Calculated properties

HSE06 predicts that Cs2HfF6 (P-3m1) has a calculated smallest valence-to-conduction band separation at the same k-point of 9.58 eV. r²SCAN gives OsGdH₆ (P2/c, No. 13) an average volume per atom of 8.5 A^3/atom. PBE gives Bi₂Pd₂Sr (P4/nmm, No. 129) a net magnetization of 0.00 Bohr magnetons per atom. HSE06 gives Hf₃Lu₂Ca₃O₁₂ (Ia3̄d, No. 230) a calculated energy gap of 5.53 eV. r²SCAN predicts that AlGaCu₂Se₄ (I4̄, No. 82) has a net magnetization of 0.00 Bohr magnetons per atom. r²SCAN predicts that Rh₂H₃ (P4̄m2, No. 115) has a density of 9.17 g/cm3, a cohesion energy of 3.54 eV atom⁻¹ and a DOS(E_F) of 0.705 per eV per atom. PBEsol gives TcLiO₄ (Fd3̄m, No. 227) an E_form of -1.66 eV atom⁻¹. HSE06, on the structure from r2SCAN+rVV10 predicts that TaCsF₆ (R3̄, No. 148) has an electronic contribution to the relative permittivity at the HSE06 level of 2.16. PBEsol, harmonic gives AlBaKF₆ (F4̄3m, No. 216) a minimum PBEsol ω_opt at Γ (< 0 if imaginary) of 35 1/cm, a PBEsol maximum zone-center phonon frequency without the nonanalytic term of 600 1/cm, a lowest phonon frequency at cell-doubling q-points (PBEsol, negative if imaginary) of 56 1/cm, a GGA-PBEsol frequency of the leading phonon instability (negative, 0 if absent) of 0 1/cm, a highest phonon frequency calculated with PBEsol of 659 1/cm and a centroid of the PBEsol phonon density of states of 263 1/cm. r²SCAN gives PdCaAs (P6̄m2, No. 187) a density of 5.78 g/cm3, a decomposition energy ΔE_d (compound minus competing phases) of -36 meV/atom, a cohesion energy of 4.08 eV atom⁻¹ and a DOS(E_F) of 0.42 per eV per atom. r2SCAN+rVV10 predicts that PbCN₂ (C2/m, No. 12) has an average volume per atom of 16.1 A^3/atom. In the lab, PbCN2 (Pna21) shows a volume of 15.75 Å³/atom (diffraction). PBEsol gives Mo₅Ba₄O₁₅ (P4/m, No. 83) an E_form of -2.47 eV atom⁻¹. r2SCAN+rVV10 gives LuLiCs₂Cl₆ (Fm3̄m, No. 225) an ε_s of 8.4. r²SCAN gives Zr3P (I-4) a net magnetization of 0.00 Bohr magnetons per atom. r2SCAN+U gives Li3UO4 (I4/mmm) an E_form of -2.82 eV atom⁻¹. a calculation of the electrons' pair interaction (RPA screening on LDA's bands) predicts that InLi₅B₄ (P2/m, No. 10) has a screened Coulomb parameter N(E_F)⟨W⟩_FS of 0.26. r2SCAN+rVV10 predicts that PtNaSi (Pnma, No. 62) has a width of the hyperbolic energy window of 0.00 eV, a CIELAB chroma of 5, a CIELAB L* of 81, a CIELAB a* of -3, a yellowness (b*) of 4 and a lowest principal plasma energy of 3.91 eV. r²SCAN gives Al₅CuMo₂ (P4̄m2, No. 115) an E_form of -0.36 eV atom⁻¹. r2SCAN+U predicts that CrAlLi₆O₄F₄ (P2/c, No. 13) has a highest magnetic moment on any atom of 2.40 μ_B, a volume magnetization μ_0M of 0.00 T and an energy of the lowest non-ferromagnetic order relative to the ferromagnetic state of -45 meV per magnetic atom. r²SCAN predicts that Zr₂Cu₂Te₅ (P3̄m1, No. 164) has a transport spin polarization (negative if minority spins dominate) of 0.0 %, a minimum plasma frequency over all directions of 0.31 eV, a highest Drude plasma frequency along any direction of 1.83 eV, a resistivity–MFP product of 78.5 10⁻¹⁶ Ω m², a best-axis resistivity scaling figure of merit ρ_0 × λ of 53.6 10⁻¹⁶ Ω m² and a root-mean-square band velocity at E_F of 3.36 10⁵ m/s. rev-vdW-DF2 gives SnPbSeS (P4mm, No. 99) a net magnetization of 0.00 Bohr magnetons per atom. linear response in PBEsol predicts that BeRh₆LiP₃ (P6̄m2, No. 187) has an electron-phonon coupling strength of 0.35. DD-r2SCANH with spin-orbit coupling gives BePbO₂ (C222₁, No. 20) a calculated energy gap of 3.65 eV. PBEsol predicts that ReHf (Pm3̄m, No. 221) (wavelength: 800, thickness: 10) has a lowest principal plasma energy of 7.79 eV, a reflectance at 800 nm of 79 %, a localized surface plasmon resonance quality factor −ε_1/ε_2 at 800 nm of 1.82, a CIELAB L* of 69, a CIELAB a* of 1 and a yellowness (b*) of -9. r²SCAN predicts that Na2Zr(BO3)2 (R-3) has a density of 3.43 g/cm3, a decomposition energy ΔE_d (compound minus competing phases) of -10 meV/atom and a cohesion energy of 6.19 eV atom⁻¹. a calculation of effective masses (r2SCAN on HSE06's structure, without spin-orbit coupling) predicts that Ac₂O₃ (P3̄m1, No. 164) has a hole effective mass in the lightest direction of 1.43 m_0, a maximum eigenvalue of the hole effective-mass tensor of 2.20 m_0, a VB1–VB2 splitting at the VBM of 0.28 eV, a r2SCAN minimum direct CB1–CB2 splitting near the CBM of 1.45 eV and a smallest separation ΔE_min to the next band for near-edge hole states of 0.06 eV. r2SCAN+D4 gives HfZrN2I2 (Pmm2) an average volume per atom of 24.4 A^3/atom. HSE06+D3 gives InN₂H₆F₃ (C2/m, No. 12) a calculated smallest valence-to-conduction band separation at the same k-point of 6.65 eV, a density of 3.00 g/cm3 and a decomposition energy ΔE_d (compound minus competing phases) of -10 meV/atom. Boltzmann equation in PET-MAD, on a structure that the potential relaxed and DFT didn't gives Hg₂MgTeO₆ (R3̄, No. 148) (temperature: 300) a MLIP-BTE ⟨κ_lat⟩ at room temperature of 3.55 W/m·K, a κ_ph at room temperature along the most thermally conductive direction, from the BTE using a machine learning potential (MLP) of 3.75 W/m·K, a smallest eigenvalue of κ_lat (ML potential, phonon BTE, T = 300 K) of 3.15 W/m·K, a max-to-min anisotropy ratio of the phonon thermal conductivity at room temperature from BTE calculations with a machine-learned force field of 1.19, an isotopically pure mean κ_L at room temperature (MLIP, BTE) of 3.59 W/m·K and a mean relative phonon linewidth at room temperature (BTE, machine-learning potential) of 2.7 %. r²SCAN gives Mg₄Li₃Ge₄ (P4̄3m, No. 215) an average volume per atom of 22.2 A^3/atom. r2SCAN, averaged at 300 K gives AgSbS₂ (C2, No. 5) a mean hole effective mass m_h* of 0.63 m_0. PBEsol, for the best-conducting or the mean polarisation gives CdAuMg (I4mm, No. 107) (wavelength: 350, thickness: 10) an energy ħω_pl of the lowest plasma resonance (highest-conductivity or mean polarisation) of 8.66 eV.